r2SCAN meta-GGA gives Hf$_2$Ti$_3$C$_2$N$_3$ in No. 44 a computed band gap of 0.00 eV.
DFT (PBE) gives Zn3SSeTe in P3m1 (+3% biaxial strain in the (11-20) plane) a computed band gap of 0.00 eV.
DFT-LDA predicts that TaTi$_4$C$_5$ in No. 139 has a computed band gap of 0.00 eV.
GW (G0W0 from PBE) predicts that lanthanum aluminate in No. 156 has a computed band gap of 3.53 eV. Measurements on LaAlO3 (phase not stated) find a band gap of 5.8 eV.
r²SCAN+D3(BJ) predicts that aluminum nitride (-0.8% strain applied along the [11$\bar{2}$0] axis) has a computed band gap of 4.92 eV. When unstrained AlN (wurtzite, P63mc) is measured, the band gap is 6.23 eV.
PBE+D3 predicts that sodium zinc orthosilicate in No. 20 has a computed band gap of 3.29 eV.
PBE0 gives ZnHgSe$_2$ in No. 156 a computed band gap of 1.08 eV.
GW (G0W0 from PBE) gives Na2InScO4 in P-3m1 (on the lattice of Cu2InScO4) a computed band gap of 2.85 eV.
TASK predicts that Zn$_3$MnSeTe$_3$ in No. 38 has a computed band gap of 2.09 eV.
DFT (PBE) gives CuAu-type GaInAs$_2$ (+1% strain applied along the [110] axis) a computed band gap of 0.00 eV. Experimentally, Ga0.5In0.5As (alloy) has a band gap of 0.8 eV (polycrystal, 100 K, direct, n = 5e16 to 2.5e18 cm-3, photoconductivity).
PBE+SOC gives GaIn$_2$As$_3$ in No. 156 (+3% isotropic strain within the (0001) plane) (remark: doubtful: the gap is so narrow that the bands may be crossed or inverted) a computed band gap of 0.07 eV.
HSE06@PBE predicts that a freestanding sheet of PbPS$_3$ (keeping the SnPS$_3$ lattice) has a computed band gap of 2.88 eV.
WC predicts that NbMoCN in P3m1 has a computed band gap of 0.00 eV.
DFT (PBE) gives Au$_2$LiCsCl$_6$ in No. 119 (at 1.5 gigapascals) (remark: doubtful: the gap is so narrow that the bands may be crossed or inverted) a computed band gap of 0.13 eV.
GFN1-xTB (tight binding) predicts that GeSi$_7$ in No. 8 (space group Cm before optimization) has a computed band gap of 0.42 eV.
GLLB-SC gives Mg3GeO4 in Cm a computed band gap of 3.76 eV.
HSE06 hybrid DFT predicts that Bi$_5$GaIn$_4$ in No. 160 has a computed band gap of 0.00 eV.
WC predicts that W$_2$NbTaS$_4$Se$_4$ in No. 187 (-0.8% isotropic strain within the (0001) plane) has a computed band gap of 0.00 eV.
PBE0 gives GaInN$_2$ in No. 156 a computed band gap of 2.10 eV. In the lab, In0.5Ga0.5N (alloy, wurtzite, P63mc) shows a band gap of 1.75 eV (film, 295 K, optical absorption).
DFT (PBEsol) predicts that a freestanding sheet of MoSeTe (uniaxially strained by +3% along a shortest lattice vector) has a computed band gap of 1.28 eV.
revPBE+D3(BJ) gives Cd2SeTe in R3m (+1% biaxial strain in the (0001) plane) a computed band gap of 0.36 eV.
DFT (PBE) predicts that Ti$_2$ZrHfO$_8$ in No. 119 has a computed band gap of 3.36 eV.
HSE06@PBE predicts that GeSi$_2$N$_4$ in No. 6 (+1.5% [100] uniaxial strain, lateral dimensions fixed) has a computed band gap of 4.84 eV.
DFT-LDA gives MnP-type ruthenium arsenide (-1% strain applied along the [001] axis) a computed band gap of 0.00 eV.
PBE+D3(BJ) gives In2AlGaSSe3 in P3m1 a computed band gap of 0.64 eV.
GW (G0W0 from PBE) predicts that rock-salt magnesium selenide (+1.2% isotropic strain within the (111) plane) has a computed band gap of 2.82 eV. Experimentally, unstrained MgSe (zinc blende, F-43m) has a band gap of 4.05 eV (300 K).
HSEsol gives NaPAsI in No. 99 a computed band gap of 1.30 eV.
DFT (PBEsol) predicts that PdAgCo$_2$ in No. 10 (AFM, alternating (001) planes) has a computed band gap of 0.00 eV.
DFT-LDA predicts that Mn$_2$La$_2$O$_3$Se$_2$ in No. 139 (-2% strain applied along the [100] axis) has a computed band gap of 0.44 eV. When unstrained Mn2La2O3Se2 (I4/mmm) is measured, the optical gap is 1.38 eV (powder, absorption onset).
B3LYP gives MoWSSe3 in P3m1 (+3% uniaxial strain along [0001]) a computed band gap of 1.79 eV.
GW (G0W0 from LDA) predicts that CuAu-ordered AlGaAs2 in P-4m2 has a computed band gap of 1.27 eV.
LDA (VWN) gives In2AlSbAs2 in I-4m2 a computed band gap of 0.00 eV.